DFT results

1. 2H delafossite copper gallium oxide: DFT (PBE) unit-cell edge length a 3.017 Å, length of lattice vector c 11.54 Å, density 6.032 g cm⁻³, mean distance to the closest neighbouring atom 1.905 Å [experiment: CuGaO2 (R-3m): density 6.034 g/cm³ (X-ray)]
2. F<sub>18</sub>Na<sub>6</sub>PtV<sub>2</sub> (P1, triclinic): PBE+U magnetic moment 0.07 μB/atom
3. alpha-manganese(II) telluride, (0001)-plane biaxial strain: +0.8%: DFT-LDA (remark: doubtful) near-Fermi-level density of states (DOS, window half-width ≈ 0.2 eV) 0.725 states/eV per atom
4. cadmium(II) chloride (CdCl<sub>2</sub>) (R-3m, rhombohedral), (0001)-plane biaxial strain: -1.5%: r2SCAN meta-GGA calculated minimum direct band gap 4.367 eV [experiment: unstrained CdCl2 (R-3m): band gap 6.4 eV (single crystal, near-normal-incidence reflectance)]
5. MgCd2SnO4 (Amm2): r2SCAN+D3(BJ) unit-cell edge length a 3.718 Å, unit-cell parameter b 6.892 Å, length of lattice vector c 9.259 Å, density 6.046 g cm⁻³, mean distance to the closest neighbouring atom 2.047 Å, shortest center-to-vertex distance in the Mg coordination polyhedron 1.944 Å
6. Hf<sub>2</sub>N<sub>5</sub>Zr<sub>3</sub> (R-3m, rhombohedral): DFT-LDA near-Fermi-level density of states (DOS, window half-width ≈ 0.2 eV) 0.324 states/eV per atom
7. Pd2Si (Fm-3m): DFT (PBEsol) compression modulus 182 GPa
8. Ge<sub>2</sub>SbScTe<sub>5</sub> (P3m1, trigonal), +2.4% equibiaxial strain in (0001), other strain components zero: DFT-LDA hole effective mass (harmonic mean over directions) 0.142 m0, ΔE vs. the undeformed cell 10.49 meV atom⁻¹, average in-plane normal stress (+ tensile, − compressive) 2.538 GPa
9. rhombohedral aluminium carbide, (0001)-plane biaxial strain: -1.5%: DFT (PBEsol) (remark: without LO-TO splitting) highest phonon wavenumber at q = 0 (without LO–TO splitting) 854 1/cm [experiment: unstrained Al4C3 (R-3m): highest zone-centre phonon 864.4 cm⁻¹ (powder, Raman)]
10. ZrSi2N4 (Pm), +1% uniaxial strain along [100]: PET-OMAD-S (machine-learned potential) ΔE vs. the undeformed cell 0.468 meV atom⁻¹, uniaxial stress (+ tensile, − compressive) 1.191 GPa
11. AgCu<sub>4</sub>Pt (Pm, monoclinic): DFT (PBEsol) ΔH<sub>f</sub> -0.03 eV/atom
12. GaIn<sub>3</sub>N<sub>4</sub> (Pm, monoclinic), +2% [010] uniaxial strain: HSEsol calculated minimum direct band gap 0.996 eV
13. AgLaO<sub>6</sub>Ti<sub>2</sub> (P4/mmm, tetragonal), (001)-plane biaxial strain: +3.6%: DFT (PBE) (remark: doubtful) ΔE vs. the undeformed cell 26.21 meV atom⁻¹
14. AlAs<sub>4</sub>Ga<sub>2</sub>In (Cm, monoclinic), in the InGa<sub>2</sub>AlP<sub>4</sub> lattice: HSE03 calculated electronic band gap 1.39 eV
15. DyNbS4 (I-4m2), at 2 GPa: DFT (PBEsol) spin polarization ratio near the Fermi energy -92.61 %, largest atomic spin magnetic moment 4.789 μB
16. CSi<sub>3</sub>Sn<sub>2</sub> (P3m1, trigonal), (0001)-plane biaxial strain: +4.5%: SCAN average volume per atom 22.5 Å^3/atom